First-principles data

Cd2SSe in P-4m2 was studied in Stillinger-Weber (force field), where its volume equals 26.2 Å3/atom.
K4CuCrS4 in I222 (ε_biax = -1% in the (001) plane) was studied in PET-OMat-S (machine-learned potential), where its energy relative to the unstrained structure equals 0.815 meV atom⁻¹ and its half-trace of the in-plane stress tensor (compression negative) equals -0.492 GPa.
Within HSEsol, YScGa2N4 in Cm is found to have a calculated E_gap of 2.26 eV.
In experiments on MoSe2 (bilayer, P63/mmc), the highest zone-centre phonon is 354 cm⁻¹ (few layers, 2 layers, 4 K, near-resonant Raman). Within DFT-LDA, 3R-molybdenum(IV) selenide (remark: without LO-TO splitting) is found to have a highest phonon wavenumber at q = 0 (without LO–TO splitting) of 352 cm-1.
Within GGA-PBE, In3GaP4 in P-4m2 is found to have a volume of 25.0 Å3/atom.
LaNi2Sn2 in I4/mmm (at a pressure of 2 GPa) was studied in DFT-LDA, where its calculated E_gap equals 0.00 eV.
Within r²SCAN, Mg4HfTiO8 in P2221 (ε_biax = +1.6% in the (001) plane) is found to have a cell parameter a of 6.138 angstrom, a b-axis length of 6.171 angstrom, a lattice constant c of 8.351 angstrom, a calculated density of 4.742 g/cc, a ⟨dNN⟩ of 1.983 angstrom and a shortest Hf–X distance (X in the first shell) of 2.032 angstrom.
Within GGA-PBE, PbSn in I-4m2 (at a pressure of 1 GPa) is found to have a calculated E_gap of 0.00 eV.
A 2D sheet of tantalum(IV) sulfide (TaS2) was studied in GGA-PBEsol (remark: without LO-TO splitting), where its highest phonon wavenumber at q = 0 (without LO–TO splitting) equals 376 cm-1.
Within GGA-PBE, Hg4S2TeSe in P-4m2 is found to have a calculated E_gap of 0.00 eV.
In the lab, unstrained GaP (sphalerite, F-43m) shows a hole mass of 0.67 m_e. zinc blende gallium(III) phosphide (ε_biax = +1.2% in the (001) plane) was studied in RPBE+D3, where its mh* (harmonic average over directions) equals 0.197 m_0, its energy relative to the unstrained structure equals 2.317 meV atom⁻¹ and its half-trace of the in-plane stress tensor (compression negative) equals 1.498 GPa.
GeTiO3 in Pm-3m was studied in r²SCAN, where its lowest zone-centre optic mode frequency (negative when imaginary) equals -255.8 cm-1.
In the lab, Ga (Cmce) shows a bulk modulus of 56.9 GPa (pseudotetragonal, 273 K). alpha-elemental gallium was studied in GGA-PBEsol, where its bulk modulus K equals 61 GPa.
MoSi in P213 was studied in PET-OMat-S (machine-learned potential), where its volume equals 14.5 Å3/atom.
As measured, WO3 (P21/c) has a volume of 13.22 Å³/atom (diffraction). Within r²SCAN, cubic tungstic oxide is found to have a volume of 13.8 Å3/atom.
Within GW (G0W0@PBE), Y2STe2 in P-6m2 is found to have a calculated smallest direct gap of 2.438 eV.
MoSeTe in P-6m2 was studied in LDA (VWN), where its calculated E_gap equals 0.56 eV.
ZrCrP in Pnma was studied in GGA-PBE, where its formation energy equals -0.95 eV per atom.
Within GGA-PBEsol, InGaAl2S5O in P1 (+3% biaxial strain in the (001) plane) is found to have a distance from indium to the furthest atom in its first coordination sphere of 2.744 angstrom and a strain perpendicular to the (001) plane of -1.633 %.
La2GaAlO6 in C2/m was studied in DFT-LDA (remark: doubtful), where its mh* (harmonic average over directions) equals 1.496 m_0.
In experiments on Ga2S3 (Cc), the band gap is 3.2 eV. gallium sesquisulfide (Ga2S3) in Imm2 was studied in GW (G0W0@PBE), where its calculated smallest direct gap equals 2.997 eV.
Within r²SCAN, PbSi3C2Ge2 in Amm2 is found to have a formation energy of 0.50 eV per atom.
Within GGA-PBEsol, Cu2Re2PAs in P4mm (with the lattice vectors of Cu2Mn2PAs) is found to have an electronic DOS in a window of about ±0.2 eV centered on the Fermi energy of 0.826 states/eV per atom, a spin polarisation near the Fermi level of 8.90 % and a largest local spin magnetic moment μ_spin of 0.328 Bohr magnetons.
MgCdZnO3 in Cm was studied in PBEsol+U (remark: doubtful), where its mh* (harmonic average over directions) equals 0.666 m_0.